When BaNbO₆PbTa (space group F-43m) is calculated with PBEsol+DMFT, the largest screened d-shell local moment in the paramagnetic phase is 0.400 Bohr magnetons, the largest equal-time local magnetic moment of any d shell is 1.580 Bohr magnetons and the effective mass enhancement is 1.256.

When PdTaF6 (space group Fm-3m) (at 6 GPa) is calculated with GGA-PBEsol (remark: doubtful: the average over energy may be far from the value at the Fermi level itself, and can even change the other way), the DOS within ~0.2 eV of EF is 0.870 states/eV per atom.

When AgCuIn (space group P-6m2) is calculated with LDA (VWN), the DOS within ~0.4 eV of EF is 0.250 states/eV per atom.

When hexagonal SnTi₃ (biaxially strained by +1% in the (0001) plane) is calculated with r2SCAN meta-GGA, the a-axis lattice constant is 5.950 Å, the lattice parameter c is 4.723 Å, the mass density is 6.016 g/cm3, the avg. NN distance rNN is 2.913 Å, the minimum distance from Ti to its nearest neighbors is 2.906 Å and the longest Ti–neighbour distance in the first coordination sphere is 3.018 Å. In the lab, unstrained SnTi3 (D0_19, P63/mmc) shows a = 5.921, c = 4.762 Å. In the lab, unstrained SnTi3 (P63/mmc) shows a density of 6 g/cm³.

We ran DFT-LDA on CScTeY (space group P6₃mc) and found that its E_form is -0.94 eV per atom.

When CSiTa₃ (space group Cmcm) is calculated with r2SCAN meta-GGA, the E_form is -0.70 eV per atom.

We ran vdW-DF-cx on SrAsH (space group R3m) (-1.5% biaxial strain in the (0001) plane) and found that its reciprocal of the direction-averaged inverse hole effective mass is 0.235 m₀, its strain energy Es is 2.181 meV atom⁻¹ and its ⟨σ∥⟩ (tension positive) is -1.168 GPa.

When MgZnO2 (space group Pmmn) is calculated with r2SCAN meta-GGA, the calculated electronic band gap is 3.08 eV. Experiment gives MgZnO2 (alloy, P63mc) a band gap of 4.5 eV (film).

When Mn2Fe3Co2 (space group Cm) is calculated with GGA-PBEsol, the a-axis lattice constant is 16.01 Å, the unit-cell parameter b is 3.933 Å, the lattice parameter c is 2.396 Å, the mass density is 8.749 g/cm3, the avg. NN distance rNN is 2.395 Å and the conventional unit cell angle β is 95.89 °.

When AlBiO3 (space group C2/m) (on the lattice of ScBiO3) is calculated with GGA-PBEsol, the CBM effective mass is 0.81 m₀.

When beta-SeSn (biaxially strained by -1.5% in the (001) plane) is calculated with rVV10, the V/N is 27.7 Å3/atom. In experiments on unstrained SeSn (Fm-3m), the volume is 27.27 Å³/atom (diffraction).

We ran rev-vdW-DF2 on CdI2-type S₂Si (space group P-3m1) (applied [0001]–[1-100] shear of +6.75%) and found that its strain energy Es is 2.307 meV atom⁻¹ and its shear stress τ is 0.505 GPa.

When K3AlF6 (space group R-3) is calculated with r2SCAN meta-GGA, the ΔE relative to Fm-3m is -12.88 meV atom⁻¹.

When BaCuTe₃Y (space group Cmcm) is calculated with r2SCAN meta-GGA, the median energy of optical transitions is 4.383 eV.

When AlSe (space group Fm-3m) is calculated with HSE06 hybrid DFT, the DOS within ~0.2 eV of EF is 0.409 states/eV per atom and the average band velocity magnitude at EF is 8.850 10⁵ m/s.

We ran PBEsol+DMFT on BOPV (space group P4/nmm) and found that its largest screened d-shell local moment in the paramagnetic phase is 2.439 Bohr magnetons and its largest equal-time local magnetic moment of any d shell is 2.650 Bohr magnetons.

When AuMn₅Pt₄ (space group P4/mmm) (opposite spins on successive (100) layers) is calculated with r2SCAN meta-GGA, the magnetic moment per atom is 0.00 μB per atom.

When HgSbAs (space group P3m1) is calculated with HSE12s (remark: doubtful), the average band velocity magnitude at EF is 9.333 10⁵ m/s.

We ran WC on Ga₂Mo₃ (space group P4/mbm) (remark: doubtful: it includes the strain energy of another functional's geometry) and found that its E_form is 0.07 eV per atom.

When C₂₆H₁₆Te₂ (space group P2₁/c) is calculated with rVV10, the bulk modulus B0 is 15 GPa.

We ran optPBE-vdW on Lu₂NbO₇Sc (space group Cmcm) (remark: doubtful: it includes the strain energy of another functional's geometry) and found that its E_form is -3.44 eV per atom.

When orthorhombic N₂SiZn (applied [100]–[010] shear of +1.8%) is calculated with DD-RSH-CAM, the lowest photon energy hν with α ≥ 10 μm⁻¹ is 6.750 eV, the reflectivity at 589 nm is 11.88 %, the optical constant n at 589 nm is 2.052, the Im(ñ) at 589 nm is 0.000, the optical constant n at 193 nm is 2.507 and the Im(ñ) at 193 nm is 0.121. Experiment gives N2SiZn (Pna21) a refractive index of 2.179 (film, at 676.4 nm, in the basal plane, TE min guided mode, assumed to be n_x).

When AlB2-type B₂Ta (applied [0001]–[11-20] shear of +1.2%) is calculated with GGA-PBEsol, the calculated electronic band gap is 0.00 eV. Experiment gives unstrained B2Ta (P6/mmm) a band gap of 0 eV (metallic, no gap).

When O₆P₂Ra (space group P-31m) is calculated with HSE06 hybrid DFT, the bulk modulus B0 is 152 GPa.